First-principles data

## InTa2Se4 (space group Imm2)
r²SCAN+rVV10 results
Drude plasma energy ħΩ_p: 2.16 eV
√⟨v_F²⟩: 3.42 ×10⁵ m/s
product of resistivity and mean free path: 37.2 ×10⁻¹⁶ Ω m²
lowest plasma frequency ωp: 0.46 eV
Drude plasma energy (maximum over directions): 2.81 eV
figure of merit ρλ along the optimal transport axis: 22.0 ×10⁻¹⁶ Ω m²

## MnTe2 (space group R-3m)
r²SCAN+rVV10 results
Drude plasma energy ħΩ_p: 3.81 eV
√⟨v_F²⟩: 5.73 ×10⁵ m/s
product of resistivity and mean free path: 20.8 ×10⁻¹⁶ Ω m²
lowest plasma frequency ωp: 3.29 eV
Drude plasma energy (maximum over directions): 4.05 eV
figure of merit ρλ along the optimal transport axis: 19.0 ×10⁻¹⁶ Ω m²

## Ni2TaZn (space group Fm-3m)
DFT (r2SCAN) results
Drude plasma energy ħΩ_p: 4.41 eV
√⟨v_F²⟩: 3.39 ×10⁵ m/s
product of resistivity and mean free path: 9.26 ×10⁻¹⁶ Ω m²

## CdLa2Rh2 (space group P4/mbm)
DFT (r2SCAN) results
Drude plasma energy ħΩ_p: 2.66 eV
√⟨v_F²⟩: 3.07 ×10⁵ m/s
product of resistivity and mean free path: 23.8 ×10⁻¹⁶ Ω m²
lowest plasma frequency ωp: 2.42 eV
Drude plasma energy (maximum over directions): 3.08 eV
figure of merit ρλ along the optimal transport axis: 18.2 ×10⁻¹⁶ Ω m²

## CuGdRbTe3 (space group Cmcm)
r²SCAN+rVV10 results
Drude plasma energy ħΩ_p: 1.86 eV
√⟨v_F²⟩: 2.52 ×10⁵ m/s
product of resistivity and mean free path: 41.2 ×10⁻¹⁶ Ω m²
lowest plasma frequency ωp: 0.96 eV
Drude plasma energy (maximum over directions): 2.58 eV
figure of merit ρλ along the optimal transport axis: 22.1 ×10⁻¹⁶ Ω m²

## InLa6Te5 (space group C2/m)
r²SCAN+rVV10 results
Drude plasma energy ħΩ_p: 3.25 eV
√⟨v_F²⟩: 5.32 ×10⁵ m/s
product of resistivity and mean free path: 25.5 ×10⁻¹⁶ Ω m²
lowest plasma frequency ωp: 3.14 eV
Drude plasma energy (maximum over directions): 3.35 eV
figure of merit ρλ along the optimal transport axis: 24.6 ×10⁻¹⁶ Ω m²

## Ca2InMg3Pt2 (space group Cm)
DFT (r2SCAN) results
Drude plasma energy ħΩ_p: 4.20 eV
√⟨v_F²⟩: 5.49 ×10⁵ m/s
product of resistivity and mean free path: 16.9 ×10⁻¹⁶ Ω m²
lowest plasma frequency ωp: 2.91 eV
Drude plasma energy (maximum over directions): 4.94 eV
figure of merit ρλ along the optimal transport axis: 13.6 ×10⁻¹⁶ Ω m²

## NiPt2Zn (space group Cmmm)
DFT (r2SCAN) results
Drude plasma energy ħΩ_p: 6.03 eV
√⟨v_F²⟩: 5.85 ×10⁵ m/s
product of resistivity and mean free path: 8.75 ×10⁻¹⁶ Ω m²
lowest plasma frequency ωp: 5.42 eV
Drude plasma energy (maximum over directions): 6.31 eV
figure of merit ρλ along the optimal transport axis: 7.85 ×10⁻¹⁶ Ω m²

## C2Fe2La2N (space group C2/m)
DFT (r2SCAN) results
Drude plasma energy ħΩ_p: 1.64 eV
√⟨v_F²⟩: 2.35 ×10⁵ m/s
product of resistivity and mean free path: 46.3 ×10⁻¹⁶ Ω m²
lowest plasma frequency ωp: 1.31 eV
Drude plasma energy (maximum over directions): 1.88 eV
figure of merit ρλ along the optimal transport axis: 37.5 ×10⁻¹⁶ Ω m²

## V5Si3 (space group I4/mcm)
DFT (r2SCAN) results
Drude plasma energy ħΩ_p: 3.11 eV
√⟨v_F²⟩: 3.03 ×10⁵ m/s
product of resistivity and mean free path: 16.0 ×10⁻¹⁶ Ω m²
lowest plasma frequency ωp: 2.99 eV
Drude plasma energy (maximum over directions): 3.17 eV
figure of merit ρλ along the optimal transport axis: 15.6 ×10⁻¹⁶ Ω m²
experiment: plasma energy 2.9 eV (Drude fit to optical constants)

## La5S6 (space group C2/m)
r²SCAN+rVV10 results
Drude plasma energy ħΩ_p: 3.55 eV
√⟨v_F²⟩: 5.38 ×10⁵ m/s
product of resistivity and mean free path: 21.6 ×10⁻¹⁶ Ω m²
lowest plasma frequency ωp: 3.19 eV
Drude plasma energy (maximum over directions): 3.91 eV
figure of merit ρλ along the optimal transport axis: 17.8 ×10⁻¹⁶ Ω m²

## orthorhombic tantalum nickel selenide
r²SCAN+rVV10 results
Drude plasma energy ħΩ_p: 1.17 eV
√⟨v_F²⟩: 2.50 ×10⁵ m/s
product of resistivity and mean free path: 102 ×10⁻¹⁶ Ω m²
lowest plasma frequency ωp: 0.33 eV
Drude plasma energy (maximum over directions): 1.91 eV
figure of merit ρλ along the optimal transport axis: 40.6 ×10⁻¹⁶ Ω m²

## WIr2Al8 (space group Immm)
DFT (r2SCAN) results
Drude plasma energy ħΩ_p: 2.83 eV
√⟨v_F²⟩: 5.56 ×10⁵ m/s
product of resistivity and mean free path: 37.1 ×10⁻¹⁶ Ω m²
lowest plasma frequency ωp: 1.29 eV
Drude plasma energy (maximum over directions): 4.38 eV
figure of merit ρλ along the optimal transport axis: 16.5 ×10⁻¹⁶ Ω m²

## Al6FeRu5 (space group Immm)
DFT (r2SCAN) results
Drude plasma energy ħΩ_p: 4.04 eV
√⟨v_F²⟩: 5.47 ×10⁵ m/s
product of resistivity and mean free path: 17.2 ×10⁻¹⁶ Ω m²
lowest plasma frequency ωp: 3.30 eV
Drude plasma energy (maximum over directions): 4.61 eV
figure of merit ρλ along the optimal transport axis: 13.0 ×10⁻¹⁶ Ω m²

## Cl8Li2PaPu (space group P-1)
r²SCAN+U results
Drude plasma energy ħΩ_p: 0.45 eV
√⟨v_F²⟩: 0.99 ×10⁵ m/s
product of resistivity and mean free path: 275 ×10⁻¹⁶ Ω m²
lowest plasma frequency ωp: 0.03 eV
Drude plasma energy (maximum over directions): 0.77 eV
figure of merit ρλ along the optimal transport axis: 93.1 ×10⁻¹⁶ Ω m²

## SrPdAl4 (space group Cmcm)
DFT (r2SCAN) results
Drude plasma energy ħΩ_p: 4.91 eV
√⟨v_F²⟩: 7.87 ×10⁵ m/s
product of resistivity and mean free path: 16.9 ×10⁻¹⁶ Ω m²
lowest plasma frequency ωp: 3.45 eV
Drude plasma energy (maximum over directions): 6.10 eV
figure of merit ρλ along the optimal transport axis: 11.3 ×10⁻¹⁶ Ω m²